According to PBEsol, Cu6TaNbSe8 [P-42m] (remark: doubtful) has a conduction-band effective mass of 1.08 m_e.
At the SCAN level, Ni3Pd [P63/mmc] shows a net magnetic moment μ of 0.7 Bohr magnetons per atom. In the lab, Ni0.75Pd0.25 (alloy, Fm-3m) shows a saturation moment per atom of 0.59 μB.
At the LDA level, AsHTe3 [R-3] shows a DOS within ~0.2 eV of EF of 0.463 states/eV per atom.
According to MACE-MPA-0 (machine-learned potential), CN4Zr5 [I4/m] has a formation enthalpy of -1.6 eV/atom.
At the RPBE+SOC level, TiSi3C4 [P3m1] shows a hole conductivity effective mass (directional harmonic mean) of 0.720 m_e.
According to HSE06, Nb2S8TiV [Cm] (+3% biaxial strain in the (001) plane, other dimensions held) has a calculated E_gap of 0.0 eV.
According to PBEsol, HfO6Pb2Zr [Fm-3m] (remark: doubtful) has a hole conductivity effective mass (directional harmonic mean) of 0.717 m_e.
At the rSCAN level, CdMg2O6Zn3 [Cm] (remark: doubtful: it includes the strain energy of another functional's geometry) shows a formation enthalpy of -2.0 eV/atom.
At the revPBE level, matlockite-type CaClF shows a conduction-band effective mass of 0.72 m_e.
At the PBE level, CoRh [P4/mmm] shows a DOS within ~0.4 eV of EF of 1.571 states/eV per atom, a spin polarization near EF of -16.71 %, a largest on-site spin moment of 1.734 Bohr magnetons and an energy difference ΔE with respect to the R-3m ordered configuration of 4.971 meV per atom.
At the r2SCAN+D3(BJ) level, SSe6TeW4 [Cm] (-2.25% biaxial strain in the (100) plane) (remark: doubtful) shows a conduction-band effective mass of 0.45 m_e.
According to PBEsol, MoNb3Ru5Ti [Pm] (remark: doubtful: it includes the strain energy of another functional's geometry) has a formation enthalpy of -0.2 eV/atom.
According to LDA (VWN), Au3Co3Sn2 [R-3m] has a DOS within ~0.2 eV of EF of 1.042 states/eV per atom, a spin polarization near EF of -58.70 % and a largest on-site spin moment of 1.667 Bohr magnetons.
According to PBEsol, WMoO6 [P4/nmm] (+0.5% biaxial strain in the (110) plane) has a relative change in the (110) interplanar spacing of -0.005 %.
According to r2SCAN+D3(BJ), CuO2Sc [Fm-3m] (at 8 GPa) has a ρ_calc of 6.414 g cm⁻³, an average nearest-neighbor distance ⟨dNN⟩ of 2.277 Å and a ⟨dNN⟩ (Sc site, 4-fold coordination) of 2.277 Å.
At the r²SCAN level, K2PtCl6-type Cl6Rb2Ti shows an isotropic Poisson ratio (VRH) of 0.272, a longitudinal sound speed in the polycrystalline material of 3.041 km s⁻¹, an isotropic aggregate VS of 1.702 km s⁻¹ and a θD from the mean sound velocity of 186.6 K.
At the PBE+D3(BJ) level, Cd3SSeTe [Cc] shows a formation enthalpy of -0.5 eV/atom.
According to r²SCAN, Al3GaN4 [P-4m2] (-1.2% biaxial strain in the (110) plane) has a strain energy per atom of 3.071 meV per atom and a ⟨σ∥⟩ (tension positive) of -3.731 GPa.
At the LDA level, stannite Cu2HgSe4Sn (+4.5% uniaxial strain along [001]) shows a V/N of 24 Å3/atom. As measured, unstrained Cu2HgSe4Sn (I-42m) has a volume of 24.25 Å³/atom (diffraction).
According to PBE, CrO4W [Cmmm] (+1% uniaxial strain along [001]) has a maximum distance from O to its first-shell neighbors of 2.018 Å and an average Poisson strain of -0.293 %.
According to PET-OMat-S (machine-learned potential), marcasite CrSb2 (remark: doubtful: it relaxed to a cell whose proportions differ from the given one's by over 8%) has a V/N of 24 Å3/atom. As measured, CrSb2 (Pnnm) has a volume of 22.59 Å³/atom (diffraction).
According to r²SCAN, beta-O7V2Zn2 (-1.2% uniaxial strain along [100]) (remark: doubtful) has a hole conductivity effective mass (directional harmonic mean) of 2.561 m_e.
According to PBEsol, hexagonal diamond Si has an incompressibility of 94 GPa. When Si (diamond, Fd-3m) is measured, the bulk modulus is 98 GPa.
At the PBE level, In2GaAlO6 [Cm] (+1% biaxial strain in the (100) plane) shows a maximum distance from Ga to its first-shell neighbors of 2.215 Å and a relative change in the (100) interplanar spacing of -0.989 %.
At the PET-OMat-S+D3(BJ) (machine-learned potential) level, Ag2K2SeTe [P4mm] shows a lowest zone-center optical phonon frequency (negative if imaginary) of 34.18 cm-1.
At the PBEsol level, ε-LiO5V2 shows a formation enthalpy of -2.4 eV/atom.
At the SCAN level, a 2D sheet of CaO shows a calculated direct band gap of 2.902 eV.
According to LDA (VWN), CdI2-type Cl2Fe (started as octahedral (1T)) (remark: doubtful: it includes the strain energy of another functional's geometry) has an energy relative to the R-3m phase of -0.46 meV per atom.
According to r²SCAN, F2Ge2O [C2/m] has a calculated E_gap of 3.5 eV.
At the PET-MAD-S 1.6 (machine-learned potential) level, AsCaPZn2 [P2/m] shows a V/N of 22 Å3/atom.
According to PW91, body-centered cubic Ta has a V/N of 18 Å3/atom. When it is measured, the volume is 18.01 Å³/atom (diffraction).
At the PBEsol level, CHfSiW [R3m] (on the lattice of WTiCSi) shows a DOS within ~0.2 eV of EF of 0.573 states/eV per atom and an average vF of 4.322 10⁵ m/s.